Formula; Space group; experiment; Theory; Calculated band-gap energy [eV]
NiH (nickel monohydride); F4̄3m; -; r2SCAN meta-GGA; 0.00
CdMnO₃; Fd3̄m; -; DFT (PBE); 0.12
Ge₄Rb₂Sr; R3m; -; an optimally tuned hybrid with spin-orbit coupling; 1.67
elpasolite-type F₆GaK₂Na; -; -; HSE06 hybrid DFT; 8.54
AgSO₄ (silver(II) sulphate); I4̄; -; r²SCAN+rVV10; 0.62
Si₂O₃(OH)₂·2H₂O; Cc; -; DD-r²SCANH; 11.01
ordered MoTe₁.₄Se₀.₆; R3m; -; HSE06 hybrid DFT; 0.23
HSeY; P6₃/mmc; -; HSEsol; 2.60
antifluorite Rb2O; Fm-3m; -; HSE06 hybrid DFT; 2.64
BaO₈Se₂Tl₂; R3̄m; -; r2SCAN meta-GGA; 4.15
ordered Mg₀.₅Zn₀.₅Mn₂As₂; I4̄2m; -; r2SCAN meta-GGA; 0.40
Mg₃NaO₄Rb; Cm; -; HSE06 hybrid DFT; 4.22
LiBO₂ (lithium metaborate); Pmc2₁; LiBO2 (P21/c): optical gap = 7.56 eV (vacuum-UV transmission cutoff); HSE06 hybrid DFT; 8.44
As₃Nb₂Ta₄; Amm2; -; DFT (PBE); 0.00
TiN; P63/mmc; TiN (rock-salt (B1), Fm-3m): band gap = 0 eV (a metal, no gap); DFT (PBE); 0.00
CrCs₂Pt₂S₄; Cmcm; -; DFT (PBE); 0.87
cristobalite-type boron orthophosphate; -; -; HSE06 hybrid DFT; 9.53
LuAgZnTe3; R3m; -; HSE06 hybrid DFT; 1.67
NaTaS2; P-6m2; -; HSE06 hybrid DFT; 0.91
thiogallate-type cadmium aluminum sulfide; -; optical gap = 3.94 eV (assuming a direct transition, at 85 K, from optical transmittance and reflectance, on a single crystal); HSE06 hybrid DFT; 4.02
Mg₂NCl (magnesium nitride chloride); P4/nmm; -; HSE06 hybrid DFT; 2.05
GeSiV; P3₂12; -; r2SCAN meta-GGA; 0.00
Br₂ITi; C2/m; -; r²SCAN+U+rVV10; 1.45
AuCl₆CsPd; F4̄3m; -; HSE06 hybrid DFT; 0.00
GeN₃P; P2₁; -; HSE06 hybrid DFT; 5.48
Ga2Se2S; Cc; -; HSE06 hybrid DFT; 2.26
Cl₂Mn₂O; P3̄m1; -; r2SCAN meta-GGA; 2.51
Ca₂FeGaO₅; Ima2; -; r²SCAN+U; 2.29
O₁₂Si₅Ti; I222; -; HSE06 hybrid DFT; 6.42
AlBa₂Si₂Zn; Pmm2; -; r2SCAN meta-GGA; 0.00
SrLuCuS3; Cmcm; -; DD-r²SCANH with spin-orbit coupling; 2.57
Rb3Co2O5; C2/m; -; r²SCAN+U; 1.52